Simulation summary

With r²SCAN+U, we obtain for Sr3YNi2O8 (strontium yttrium nickel oxide) (Amm2, #38) a volume of 12.4 Å³/atom.

Calculations on intermetallic Hf8MnPd3 (P4/mmm, #123) with r²SCAN yield a volume of 19.4 Å³/atom.

Calculations on Ba2MgZnBi4 (I-4m2) with r²SCAN+rVV10 yield a volume of 32.7 Å³/atom.

With r²SCAN, we obtain for K2BiInO4 (potassium bismuth indium oxide) (P2/m, #10) a volume of 16.0 Å³/atom.

Calculations on Al2BePo4 (I-4, #82) with r²SCAN+rVV10 yield a volume of 31.5 Å³/atom.

With r²SCAN+U, we obtain for U2PuO6 (uranium plutonium oxide) (Immm, #71) a volume of 13.5 Å³/atom.

Calculations on NbAgTeO6 (P-31c, #163) with r²SCAN yield a volume of 13.7 Å³/atom.

With r²SCAN, we obtain for SrIrVO6 (strontium iridium vanadium oxide) (C2, #5) a volume of 13.3 Å³/atom.

With r²SCAN+rVV10, we obtain for K2PmSmSe4 (potassium promethium samarium selenide) (P2/m, #10) a volume of 29.8 Å³/atom.

Calculations on intermetallic Hf5ZrRu4 (P4/mmm, #123) with r²SCAN yield a volume of 17.9 Å³/atom.

With r²SCAN, we obtain for CuS2O4P2F12 (Fdd2, #43) a volume of 13.4 Å³/atom.

With r²SCAN+U, we obtain for Cd3V4P6O24 (P-1, #2) a volume of 12.2 Å³/atom.

In the lab, CuAl (C2/m) shows a volume of 14.03 Å³/atom (diffraction). Calculations on CuAl (P-6m2) with r²SCAN yield a volume of 13.3 Å³/atom.

Calculations on C12H16BN6NaS3 (P-1, #2) with r²SCAN+rVV10 yield a volume of 10.6 Å³/atom.

With r²SCAN+rVV10, we obtain for CdAlSbPo (R3m) a volume of 32.9 Å³/atom.

Calculations on CuCoF7 (copper cobalt fluoride) (Imma, #74) with r²SCAN+U yield a volume of 12.8 Å³/atom.

With r²SCAN, we obtain for Sc3CSb (Cmcm, #63) a volume of 19.0 Å³/atom.

Calculations on Hf2NiPt (P21/m) with r²SCAN yield a volume of 17.4 Å³/atom.

Calculations on Sb2O2Se (I4/mmm, #139) with r²SCAN yield a volume of 17.0 Å³/atom.

Calculations on BaMn2FeH8 (barium manganese iron hydride) (P-3, #147) with r²SCAN yield a volume of 10.1 Å³/atom.

With r²SCAN, we obtain for intermetallic Ba2CuZn6Ga (R-3m, #166) a volume of 21.5 Å³/atom.

With r²SCAN, we obtain for Cs3B13H16 (P23, #195) a volume of 14.8 Å³/atom.

With r²SCAN, we obtain for TiPd5Cu2 (I4/mmm) a volume of 14.0 Å³/atom.

Calculations on Ca3MgZn4 (P4/mmm) with r²SCAN yield a volume of 22.6 Å³/atom.